DFT results

Q: What does PBE give for a neutral vacancy on the germanium sublattice (site 2 of 2) in hexagonal iron monogermanide (36-atom supercell, Ge-rich conditions)?
A: The ΔEf is 1.72 eV.

Q: What does LDA give for a neutral N interstitial in ZrSi5N8 in I-4 (28-atom cell)?
A: The cell spin magnetic moment is 1 μ_B and the highest spin magnetic moment among all atomic sites is 0.147 μ_B.

Task: estimate the PBEsol result for copper tantalum selenide (Cu3TaSe4) in P-43m.
Answer: mean atomic volume 22.0 Å3/atom

Q: What does PBEsol give for the (100) surface of ZrGa3 in I4/mmm (5.9 Å film) (remark: doubtful: it includes the strain energy of another functional's geometry)?
A: The E_surf is 1.67 J/m2.

Task: estimate the rev-vdW-DF2 result for a neutral vacancy on the sulfur sublattice (site 2 of 3) in TaWS3Te in P3m1 (24 atoms per supercell).
Answer: average outward relaxation of the first-neighbor shell around the defect -0.060 angstrom and max. displacement of host atoms 0.074 angstrom

Q: What does PBEsol give for L11 NiCu(11-20) surface (thickness t = 4.9 Å)?
A: The DOS near EF (about ±0.2 eV) is 1.247 states/eV per atom and the spin polarisation near the Fermi level is -64.77 %.

Q: What does PBE give for Sc2CuGeN4 in P-6m2?
A: The DOS near EF (about ±0.2 eV) is 0.439 states/eV per atom.

Task: estimate the r²SCAN+D4 result for a two-dimensional crystal of InSbSeTe2.
Answer: conduction band minimum below the vacuum level 4.85 eV

Task: estimate the PBEsol result for a carbon dopant on a nitrogen site (site 8 of 8) in ordered Ge0.5Si2.5N4 in Pm (1 out of 24).
Answer: cell spin magnetic moment 1 μ_B and highest spin magnetic moment among all atomic sites 0.358 μ_B

Task: estimate the LDA result for a nitrogen dopant on an oxygen site in cuprite red copper oxide (1 out of 8).
Answer: substitution energy 2.49 eV

Q: What does rev-vdW-DF2 give for a two-dimensional crystal of 2H-tungsten(IV) sulfide in P6_3/mmc (1-layer slab)?
A: The conduction band minimum below the vacuum level is 4.01 eV.
As measured, WS2 (R3m) has an electron affinity of 3.62 eV (film, 1 layer, inverse photoemission with UPS).

Q: What does PBE+rVV10L give for WZrSeTe3 in P3m1?
A: The DOS near EF (about ±0.4 eV) is 0.447 states/eV per atom.

Task: estimate the HSE06 result for a neutral vacancy on the antimony sublattice (next to 6 Te) in a sheet of Sb2SeTe2 (35 atoms per supercell) (remark: doubtful).
Answer: cell spin magnetic moment 3 μ_B

Q: What does PBE give for a chlorine dopant on a sulfur site in CuBS2 in I-42d (1 out of 16)?
A: The a-axis lattice constant is 5.052 angstrom, the unit cell dimension c is 9.181 angstrom, the average distance from the dopant site to its 2 nearest neighbors is 2.172 angstrom and the relative change in mean atomic volume is 1.946 %.

Task: estimate the HSE06@PBE result for elemental silicon-I(111) surface (H-terminated 9.4 Å slab).
Answer: conduction band minimum below the vacuum level 3.41 eV

Q: What does r²SCAN give for a silicon dopant on an antimony site (site 1 of 2) in a sheet of GST-124 (GeSb2Te4) (1 out of 8)?
A: The computed largest energy gap near the Fermi level is 0.749 eV and the computed E_LUMO − E_HOMO is 0.000 eV.